DFT results

Compound, Symmetry, System, Theory, Remark, Result, observed
WMo2VTe8, Pm, -0.5% biaxial strain in the (001) plane, PBE, -, density of states N(E) averaged over approximately E_F ± 0.4 eV 0.358 states/eV per atom, -
monoclinic HfNiGe2Si2, "C2, #5", -, PBEsol, -, density of states N(E) averaged over approximately E_F ± 0.2 eV 0.546 states/eV per atom, -
1T-HfS2, P-3m1, "+1% biaxial strain in the (0001) plane, other dimensions held", GW (G₀W₀@PBE), -, calculated bandgap 1.88 eV, unstrained HfS2 (P-3m1): band gap = 2.0 eV (indirect)
wurtzite zinc sulfide, -, -, PET-OMat-S+D3(BJ) (machine-learned potential), -, min. optical phonon freq. at Γ (imag. as negative) 68.64 1/cm, -
FeNi2O4, Fd-3m, -, PBEsol, doubtful, density of states N(E) averaged over approximately E_F ± 0.4 eV 0.755 states/eV per atom, -
rhombohedral MgGePBi, "R3m, #160", -, r2SCAN, doubtful, density of states N(E) averaged over approximately E_F ± 0.2 eV 0.357 states/eV per atom, -
monoclinic ordered Ga0.5Al0.5N, "Cm, #8", -, revPBE+D3, -, electron effective mass 0.24 m_0, -
Pb2ZrTiO6, P4/mmm, at 5 GPa, PBE, -, cell parameter a 5.690 angstrom; c 4.059 angstrom; D_calc 8.208 g/cc; mean nearest-neighbor separation 2.153 angstrom, -
Hf2ZrTiN4, R3m, +1% uniaxial strain along [11-20], SevenNet-0 (machine-learned potential), -, "strain energy per atom 0.791 meV/atom; uniaxial stress (+ tensile, − compressive) 2.277 GPa", -
L12 TiPd3, -, -, PBE, doubtful, density of states N(E) averaged over approximately E_F ± 0.2 eV 0.356 states/eV per atom, -
triclinic ordered TiSi0.5Ge0.5N2O, "P1, #1", (001) in-plane biaxial strain of -1%, PBEsol, -, electron effective mass 2.90 m_0, -
cubic IrCu, "Pm-3m, #221", -, r2SCAN, doubtful: it includes the strain energy of another functional's geometry, energy relative to the CuPt-type phase 194.1 meV/atom, -
cubic Mg4HfSiO8, "F-43m, #216", -, PBE0, -, calculated bandgap 6.83 eV, -
cubic Ti2NbPt, "Fm-3m, #225", -, PBE, -, density of states N(E) averaged over approximately E_F ± 0.2 eV 1.039 states/eV per atom; average band velocity magnitude at E_F 2.699 10⁵ m/s; Hill-averaged shear modulus G_H 66.16 GPa; aggregate Young's modulus Y (VRH) 175.8 GPa; C11 279.0 GPa; C12 117.7 GPa, -
orthorhombic ordered In0.75Ga0.25P0.25Sb0.5As0.25, "Pmm2, #25", uniaxially strained by -3% along [001], PET-OMat-S (machine-learned potential), -, min. optical phonon freq. at Γ (imag. as negative) 43.86 1/cm, -
trigonal ordered PtSSe0.5Te0.5, "P3m1, #156", -, rVV10, -, V/N 21.9 Å^3/atom, -
Re2Si, P63/mmc, on the lattice of Fe2Si, PBEsol, -, mean nearest-neighbor separation 2.321 angstrom; average first-shell bond length around the Re site 2.514 angstrom, -
bismuth sulfide (Bi2S3), -, nanosheet, HSE06@PBE, -, calculated lowest direct band-gap energy E_dir 2.041 eV, -
ZrTiSiGe, Pm, -, LAK, -, density of states N(E) averaged over approximately E_F ± 0.2 eV 0.258 states/eV per atom, -
monoclinic PtNi5, "P2/m, #10", uniaxially strained by +1.5% along [010], optB88-vdW, -, magnetic moment 0.59 μB/atom, -
tetragonal La2ScAlO6, "P4/mmm, #123", -, MACE-MPA-0 (machine-learned potential), without LO-TO splitting, ω_max(Γ) 727 1/cm, -
3C-silicon carbide, "F-43m, #216", -, PBEsol, -, calculated bandgap 1.26 eV, band gap = 2.3 eV
tetragonal TlNa2AgO2, "I4mm, #107", -, MACE-MPA-0+D3(BJ) (machine-learned potential), -, V/N 17.4 Å^3/atom, -
AlFeP2S6, -, nanosheet, r2SCAN, -, IP 4.42 eV, -